Simulation summary

Q: What does r²SCAN+rVV10 give for monoclinic Cs2BaHg2F4 (C2/m, No. 12)?
A: The formation energy is -2.53 eV/atom.

Task: estimate the r²SCAN+D4 result for BiTa2Se4 (R-3m).
Answer: formation energy -0.79 eV/atom

Q: What does r2SCAN meta-GGA give for tetragonal CsLiAu2Cd (I-4m2, No. 119)?
A: The formation energy is -0.32 eV/atom.

Q: What does r²SCAN+rVV10 give for TiTa4W (P4/mmm)?
A: The formation energy is 0.01 eV/atom.

Q: What does r2SCAN meta-GGA give for Sc2B (Pnma)?
A: The formation energy is -0.16 eV/atom.

Task: estimate the HSE06 hybrid DFT result for rhombohedral BeTiO3 (R-3c, No. 167).
Answer: formation energy -2.92 eV/atom

Task: estimate the r²SCAN+rVV10 result for trigonal SnB2O3F2 (P3, No. 143).
Answer: formation energy -2.51 eV/atom

Q: What does r2SCAN meta-GGA give for Ca3AsH3 (Pm-3m)?
A: The formation energy is -0.65 eV/atom.

Q: What does r2SCAN meta-GGA give for tetragonal Pt2Cu2Ga (I4/mmm, No. 139)?
A: The formation energy is -0.36 eV/atom.

Task: estimate the r²SCAN+rVV10 result for hexagonal Zr3IrTe3 (P63/m, No. 176).
Answer: formation energy -0.84 eV/atom

Task: estimate the r2SCAN meta-GGA result for hexacelsian (BaAl2Si2O8) (P-3, No. 147).
Answer: formation energy -3.27 eV/atom
Measurements on BaAl2Si2O8 (phase not stated) find a formation enthalpy of -4222.1 kJ/mol (298 K).

Q: What does r2SCAN meta-GGA give for scheelite-type PbThV2O8 (I-4, No. 82)?
A: The formation energy is -2.81 eV/atom.

Q: What does r2SCAN meta-GGA give for trigonal TbAlGeTe (P3m1, No. 156)?
A: The formation energy is -0.88 eV/atom.

Task: estimate the r²SCAN+rVV10 result for rhombohedral K2BaCu3Sb3 (R-3c, No. 167).
Answer: formation energy -0.45 eV/atom

Q: What does r2SCAN meta-GGA give for cubic Li6BeO4 (Fd-3m, No. 227)?
A: The formation energy is -2.15 eV/atom.

Task: estimate the r2SCAN meta-GGA result for rhombohedral ThTaN3 (R-3c, No. 167).
Answer: formation energy -1.68 eV/atom

Q: What does r2SCAN meta-GGA give for half-Heusler HfRhSb?
A: The formation energy is -1.06 eV/atom.

Task: estimate the optB86b-vdW result for PtTe2 (P-3m1).
Answer: formation energy -0.38 eV/atom
As measured, PtTe2 (P-3m1) has a formation enthalpy of -81 kJ/mol (powder, 298.15 K, calorimetry).

Q: What does r²SCAN+rVV10 give for CsLiBr2 (P4/nmm)?
A: The formation energy is -1.90 eV/atom.

Task: estimate the r2SCAN meta-GGA result for orthorhombic Ti3ON (Imm2, No. 44).
Answer: formation energy -1.94 eV/atom

Task: estimate the r2SCAN meta-GGA result for cubic CaPd7H2 (Fm-3m, No. 225).
Answer: formation energy -0.29 eV/atom

Task: estimate the r2SCAN meta-GGA result for tetragonal SrGa3Sn (I4mm, No. 107).
Answer: formation energy -0.39 eV/atom

Task: estimate the r²SCAN+rVV10 result for tetragonal Nb4HTe2 (P-4m2, No. 115).
Answer: formation energy -0.33 eV/atom

Task: estimate the r²SCAN+rVV10 result for tetragonal Li2CdZnSb2 (P-4m2, No. 115).
Answer: formation energy -0.40 eV/atom